First-principles data

Q: What does HSE give for ordered W0.5Mo0.5S2 (P-6m2)?
A: The computed Eg is 1.36 eV.
When W0.5Mo0.5S2 (alloy, P63/mmc) is measured, the band gap is 1.4 eV (photoluminescence at ambient conditions).